KSi2P3 (C2/c) | HSE06 hybrid DFT | average volume per atom: 22.6 Å3/atom [measured: volume = 22.44 Å³/atom (296 K, diffraction)]
Tl (P63/mmc) | AM05 | average volume per atom: 29.0 Å3/atom [measured: volume = 28.57 Å³/atom (297 K, diffraction)]
h-MnLuO3 (#185) | PBE0 | average volume per atom: 11.9 Å3/atom [measured: volume = 11.96 Å³/atom (293 K, diffraction)]
CaZn2 (Imma) | r2SCAN+D3 | average volume per atom: 20.1 Å3/atom